Calculated properties

crystal	space group	system	method	remark	result	measured
NaPF$_6$	R-3	-	GW (G0W0@PBE)	-	calculated band gap 12.47 eV	-
CuAu-ordered GaAlN2	P-4m2	-	GW (G0W0@PBE)	-	calculated band gap 4.31 eV	-
Pb$_6$Se$_5$Te	P3m1	-	HSE06	-	calculated smallest direct gap 1.424 eV	-
HfZrNb$_4$N$_6$	C2/m	-	PET-OMat-S (machine-learned potential)	-	lowest optical phonon at the zone centre (negative if imaginary) -60.08 cm⁻¹	-
Sr$_4$Co$_3$ReO$_{12}$	P4/mmm	-	PBE+U	-	volume 12.3 Å³/atom	-
SnI$_4$	P2/c	-	PET-OMat-S+D3(BJ) (machine-learned potential)	-	volume 39.3 Å³/atom	SnI4 (Pa-3): volume = 46.07 Å³/atom (diffraction)
WS2	-	sheet, +3% biaxial strain in its plane	LAK	-	work function 5.95 eV	-
InGaO$_3$	R3c	(11-20) in-plane biaxial strain of -1.6%	r2SCAN	-	energy relative to the unstrained cell 5.768 meV/atom; mean in-plane stress, positive in tension -5.175 GPa	-
SrNbSbS$_6$	P312	[0001] axis strained uniaxially by -3%	LDA	-	lattice constant a 6.449 Å; lattice constant c 5.910 Å; density 3.859 g/cm³; mean distance to the nearest neighbour 2.484 Å; shortest distance from S to its first shell of neighbours 2.418 Å; longest distance from S to its first shell of neighbours 2.498 Å	-
LiNbO3-type MnTiO$_3$	-	(0001) in-plane biaxial strain of -1.5%	rigid-ion Morse (force field)	-	energy relative to the unstrained cell 5.686 meV/atom; mean in-plane stress, positive in tension -5.703 GPa	-
SrAl$_2$SnO$_6$	I-42m	-	MACE-MPA-0+D3(BJ) (machine-learned potential)	without LO-TO splitting	highest zone-center phonon frequency 732 cm-1	-
Fe$_4$Co$_3$Ni	Cmmm	(001) in-plane biaxial strain of -0.5%	MEAM (force field)	-	energy relative to the unstrained cell 0.761 meV/atom; mean in-plane stress, positive in tension -2.119 GPa	-
AlB$_5$Sb$_6$	P-62m	-	SevenNet-0 (machine-learned potential)	doubtful: it includes the strain energy of another functional's geometry	formation energy 0.77 eV/atom	-
ZrSiC$_2$	P3m1	-	LAK	-	volume 13.6 Å³/atom	-
Ga$_2$ScAlO$_6$	R3	ordered, space group R3, 88% unlike pairs	SevenNet-0 (machine-learned potential)	-	energy relative to the R3 order with 75% unlike pairs 2.368 meV/atom	-
Zn$_6$SnGe	Pmm2	-	PET-OMAD-S (machine-learned potential)	-	lowest optical phonon at the zone centre (negative if imaginary) -55.83 cm⁻¹	-
Mn$_2$ZrTiO$_6$	R3	(0001) in-plane biaxial strain of +1.5%	PBE	-	largest spin moment on one atom 4.713 μB	-
GaInPSb	Pmm2	-	MACE-MPA-0 (machine-learned potential)	-	volume 28.0 Å³/atom	-
Pt$_2$CuAl$_5$	Pm	(010) in-plane biaxial strain of -1.5%	PET-OMAD-S (machine-learned potential)	doubtful: it relaxed to a cell whose proportions differ from the given one's by over 8%	volume 14.4 Å³/atom	-
Ga$_6$NP$_5$	C222	(001) in-plane biaxial strain of +1.2%	PBE	-	longest distance from P to its first shell of neighbours 2.413 Å; strain normal to the (001) plane -1.030 %	-
GeSi3	Cm	-3% biaxial strain in the (001) plane, other dimensions held	PET-OMAD-S (machine-learned potential)	-	energy relative to the unstrained cell 25.38 meV/atom; mean in-plane stress, positive in tension -6.983 GPa	-
In2GaAlS6	R3	-	SevenNet-0 (machine-learned potential)	-	volume 20.5 Å³/atom	-
rhombohedral KIO$_3$	-	relaxed from R3	PBEsol+D3(BJ)	-	volume 16.2 Å³/atom	KIO3 (P1): volume = 17.76 Å³/atom (diffraction)
In$_2$GaAl$_3$P$_2$N$_4$	P1	(001) in-plane biaxial strain of +1.2%	PBE	-	energy relative to the unstrained cell 2.997 meV/atom; mean in-plane stress, positive in tension 2.709 GPa	-